Calculated properties

Ba2O6SnTi (Fm-3m) by DFT-PBEsol → mean atomic volume 13.3 Å³/atom
GaP (R-3m), +1% (11-20) biaxial strain, out-of-plane dimension fixed by DFT-PBEsol → direction-averaged hole mass m_h (harmonic mean) 0.208 m₀, elastic strain energy 2.471 meV atom⁻¹, direction-averaged in-plane stress σ_ip (positive for tension) 1.918 GPa; vs lab value: unstrained GaP (F-43m): hole mass 0.6 m_e (weighted average)
rutile-type F2V, +1% (001) biaxial strain, out-of-plane dimension fixed by TPSS → magnetization M 1.00 Bohr magnetons per atom
AuMgNa4 (I422), +3% (110) biaxial strain by MACE-MPA-0 (machine-learned potential) → mean atomic volume 30.2 Å³/atom
AsCrMnP (P3m1) by PET-OMat-S (machine-learned potential) → mean atomic volume 14.4 Å³/atom
La2ScGa9 (P-3m1) by PET-OMAD-S (machine-learned potential) → B_0 68 GPa
dhcp Al by PBE+SOC → average DOS within approximately ±0.2 eV of the Fermi level 0.410 states/eV per atom, mean magnitude of the group velocity on the Fermi surface 13.06 10⁵ m/s
rutile F2Fe (P4_2/mnm), -0.5% axial strain in the [001] direction by DFT-PBE → largest local magnetic moment (spin contribution) 3.602 Bohr magnetons, elastic strain energy 0.109 meV atom⁻¹, uniaxial normal stress (compression negative) -0.446 GPa; vs lab value: unstrained F2Fe (rutile, P42/mnm): ordered moment 4.05 μB (powder, for Fe, neutron diffraction)
O2W (P4_2/mnm), using the PbO2 cell parameters by DFT-PBE → average DOS within approximately ±0.2 eV of the Fermi level 1.150 states/eV per atom
Au2Th (P6/mmm), 3 GPa by rSCAN → average DOS within approximately ±0.2 eV of the Fermi level 0.577 states/eV per atom
InS (Pnnm), +3.6% (100) biaxial strain by GW (G0W0 from PBE) → calculated E_g 1.72 eV; vs lab value: unstrained InS (Pnnm): band gap 1.9 eV (single crystal, 300 K, optical measurements)
cubic NZr, +3% (110) biaxial strain by SevenNet-l3i5 (machine-learned potential) → minimum optical phonon frequency ω_min at the Γ point (imaginary modes negative) 368.9 1/cm
AlO3Ti (R3c) by MACE-MPA-0 (machine-learned potential) → mean atomic volume 9.6 Å³/atom
Al2O3 (Cmc2_1) by DFT-PBEsol (remark: without LO-TO splitting) → highest optical phonon frequency at Γ 1036 1/cm; vs lab value: Al2O3 (corundum, R-3c): highest zone-centre phonon 751 cm⁻¹ (ceramic, Raman backscattering)
CuFePt2F12 (P-1), -0.75% uniaxial strain along [100] by DFT-PBEsol → calculated E_g 0.00 eV
MnNiSe2 (R-3m) by optB88-vdW (remark: doubtful) → formation energy -0.26 eV atom⁻¹
AlNbO6Pb2 (Pmm2), -1.5% (001) biaxial strain by DFT (LDA) → direction-averaged hole mass m_h (harmonic mean) 0.418 m₀, direction-averaged in-plane stress σ_ip (positive for tension) -5.092 GPa
C2Nb2STa2Te (Pmm2) by PET-MAD-S 1.6 (machine-learned potential) → mean atomic volume 14.9 Å³/atom
In2STe (Fmmm), +1% (100) biaxial strain by PET-MAD-S 1.6 (machine-learned potential) → elastic strain energy 0.729 meV atom⁻¹, direction-averaged in-plane stress σ_ip (positive for tension) 0.372 GPa
Ba2La2MnO6 (I4/mmm), -1.5% uniaxial strain along [110] by DFT-PBEsol → magnetization M 0.36 Bohr magnetons per atom
InGaTe2 (P4/mmm) by RPBE (remark: without LO-TO splitting) → highest optical phonon frequency at Γ 121 1/cm
InMoS8SnY (I-4m2), 3 GPa by vdW-DF2 (remark: doubtful) → average DOS within approximately ±0.4 eV of the Fermi level 0.271 states/eV per atom
N8Si5Zr (Pm) by DFT-HSE06 → calculated direct band gap 3.941 eV
HfS6Zr2, nanosheet by DFT-PBEsol → CBM depth below vacuum 5.30 eV
AlGaIn2N4 (P3m1), -0.5% (0001) biaxial strain by DFT-PBEsol → electron effective mass 0.09 m₀
TaTe4W (P-6m2) by PW91 → average DOS within approximately ±0.2 eV of the Fermi level 0.533 states/eV per atom
Mo2Se3Te (P3m1), -2.4% (0001) biaxial strain by DFT-PBE → direction-averaged hole mass m_h (harmonic mean) 1.873 m₀
SSe3V2 (P-3m1) by DFT-HSE06 → magnetization M 0.33 Bohr magnetons per atom
In2NAs (R3m), -2% uniaxial strain along [0001] by DFT-r2SCAN → mean atomic volume 21.3 Å³/atom
WSSe, sheet, -2% biaxial strain in its plane by DFT-r2SCAN → direction-averaged hole mass m_h (harmonic mean) 0.466 m₀, elastic strain energy 13.91 meV atom⁻¹, average in-plane stress σ_2D (+ tensile, − compressive) -3.739 N/m
KO6Ti2Y (P4/mmm) by PET-OMAD-S (machine-learned potential) → mean atomic volume 11.4 Å³/atom
LiPbTiH6 (F-43m), +2% biaxial strain in the (001) plane by DFT-PBE → density 4.146 g/cm3, average nearest-neighbor distance ⟨d_NN⟩ 1.933 Å, smallest first-neighbour distance of lithium 1.862 Å, d_max from Li to its first coordination shell 1.965 Å, strain perpendicular to the (001) plane -1.261 %